Simulation summary

Compound	Space group	Theory	Remark	E_form [eV/atom]	experiment
LaNi2B2C	I4/mmm	vdW-DF	doubtful: it includes the strain energy of another functional's geometry	-0.47	-
TiWTaC3	P3m1	WC	-	-0.58	-
rhombohedral SrCu2Al	#166	MS0	-	-0.26	-
Ta2Nb2AsP3	Pmm2	AM05	doubtful: it includes the strain energy of another functional's geometry	-0.95	-
cubic MgTiZnPt	#216	MACE-MPA-0 (machine-learned potential)	-	-0.58	-
trigonal Ga4In2As5Sb	#156	r²SCAN	-	-0.33	-
rhombohedral Zr2GaC	#160	r²SCAN	-	-0.83	-
orthorhombic barium metavanadate	#55	HSE	-	-2.61	BaV2O6 (C222): formation enthalpy = -2280 kJ/mol (298 K, thermochemical tables)
tetragonal vanadium digermanide	#139	RPA@r²SCAN	-	-0.12	-
BaCa3SbTe2Cl	Immm	HSE	-	-1.76	-
TaNb2	Cmmm	r²SCAN+D3(BJ)	-	0.00	-
NbNi2	Immm	HSE	doubtful: it includes the strain energy of another functional's geometry	-0.19	-
orthorhombic MgBe3Se3Te	#25	rMS-RPBEl	-	-0.77	-
triclinic Co4Sb3AsS4	#1	r²SCAN	-	-0.38	-
rhombohedral Zr3C2	#167	r²SCAN	-	-0.77	-
trigonal NaRhTe2	#164	LDA	doubtful: it includes the strain energy of another functional's geometry	-0.57	-
tetragonal SrMg2SnSi	#107	SCAN+rVV10	-	-0.43	-
monoclinic Na2HgSiSeTe3	#8	r²SCAN	-	-0.57	-
orthorhombic silicon carbide	#24	HSE	doubtful: it includes the strain energy of another functional's geometry	0.62	SiC (phase not stated): formation enthalpy = -0.338 eV/atom (298 K, marked uncertain)
Zr6HfAl	P-6m2	optB88-vdW	-	-0.13	-
orthorhombic BeZn2O3	#44	r²SCAN+rVV10	-	-2.06	-
LiPbP	P4/nmm	mBEEF	-	-0.30	-
tetragonal CaAuSi3	#107	HSE	-	-0.29	-
TaNi6Sn	P4/mmm	HSE	-	-0.24	-
tetragonal Mn2CoGa	#99	r²SCAN	-	-0.11	-
ZrAuGa	P-6m2	r²SCAN	-	-0.69	-
tetragonal NbIrNiZn	#119	LDA	-	-0.39	-
monoclinic BaSr2CaSe2S2	#10	GGA-PBEsol	-	-2.07	-
rhombohedral MgCd2ZnO4	#160	TM	doubtful: it includes the strain energy of another functional's geometry	-1.49	-
cubic Tl3VSe4	#217	r²SCAN	-	-0.66	-
cubic HfZrMoIr	#216	r²SCAN	-	-0.60	-
In5Ga2N3As4	R3m	GGA-PBEsol	-	0.09	-